{"formula": "rhombohedral Ca4Zn3Sn", "sg": "R-3m", "case": "In-for-Zn substitution (8-fold site), sublattice concentration 1/12", "xc": "BLYP", "density of states within about 0.4 eV of the Fermi level [states/eV per atom]": 0.570}
{"formula": "Ni3AgAl2", "sg": "P4/mmm", "xc": "DFT-LDA", "volume [Å³/atom]": 11.9}
{"formula": "rhombohedral In5N2PAs2", "sg": "R3m", "xc": "r2SCAN meta-GGA", "volume [Å³/atom]": 22.3}
{"formula": "orthorhombic WMoSeTe3", "sg": "Pmn21", "case": "freestanding sheet, layer number N = 1", "xc": "rVV10", "hole mass (harmonic mean over directions) [m_e]": 0.593}
{"formula": "tetragonal Zr3NbCu2", "sg": "P4/mmm", "xc": "r2SCAN+D3(BJ)-ATM", "calculated band gap [eV]": 0.00}
{"formula": "tetragonal LaZrSi", "sg": "P4/nmm", "xc": "AM05", "density of states within about 0.2 eV of the Fermi level [states/eV per atom]": 1.316}
{"formula": "La3FeAu", "sg": "C2/m", "case": "(010) surface, 3.8 Å film", "xc": "HSE06 hybrid DFT", "calculated band gap [eV]": 0.00}
{"formula": "(11-20)-oriented trigonal BaCo2F6 surface", "sg": "P-31m", "case": "5.3-Å-thick slab", "xc": "PET-OMat-S (machine-learned potential)", "surface energy [J/m2]": 0.42}
{"formula": "Ruddlesden–Popper Sr3Ti2O7", "sg": "I4/mmm", "case": "Sn substituting for Ti, 1 in 8", "xc": "GW (G0W0 from HSE06)", "calculated widest gap near the Fermi level [eV]": 3.926, "calculated gap between filled and empty levels [eV]": 3.926, "experiment": "undoped Sr3Ti2O7 (I4/mmm): band gap 3.22 eV (powder, photoelectrochemical photocurrent spectrum)"}
{"formula": "(10-10)-oriented hexagonal Mg3ZnAl3Ge2 surface", "sg": "P-62m", "case": "17.5-Å-thick slab", "xc": "vdW-DF-cx", "remark": "doubtful: it includes the strain energy of another functional's geometry", "surface energy [J/m2]": 0.95}
{"formula": "orthorhombic Au2Sn2Sb", "sg": "Cmc21", "case": "Pb-for-Sn substitution (next to 3 Au and 1 Sb), sublattice concentration 1/12", "xc": "PET-OMAD-S (machine-learned potential)", "substitution energy [eV]": 0.29}
{"formula": "CaRh2GaSi", "sg": "I4mm", "case": "Sn substituting for Ga, 1 in 5", "xc": "r2SCAN meta-GGA", "lattice constant a [Å]": 4.161, "lattice constant c [Å]": 10.22, "mean distance from the doped site to its 5 nearest neighbours [Å]": 2.609, "change in volume per atom [%]": 1.871}
{"formula": "In7GaTe3Se5", "sg": "P3m1", "case": "neutral Se vacancy (site 2 of 5), 48-atom cell, from the pure elements", "xc": "r2SCAN+D4", "remark": "doubtful: it includes the strain energy of another functional's geometry", "defect formation energy [eV]": 2.84}
{"formula": "tetragonal YIrPtSi2", "sg": "P4/nmm", "case": "neutral Pt antisite on the Ir site, 40-atom host supercell", "xc": "r2SCAN meta-GGA", "mean outward shift of the defect site's first shell of neighbours [Å]": 0.054, "largest shift of a host atom [Å]": 0.054}
{"formula": "tetragonal CuAuO2", "sg": "I4122", "case": "Ge-for-Au substitution, sublattice concentration 1/8", "xc": "r2SCAN meta-GGA", "remark": "doubtful: two programs disagree under PBEsol", "substitution energy [eV]": -3.72}
{"formula": "Ti2MoAu", "sg": "Fm-3m", "xc": "r2SCAN+SOC", "density of states within about 0.4 eV of the Fermi level [states/eV per atom]": 0.814}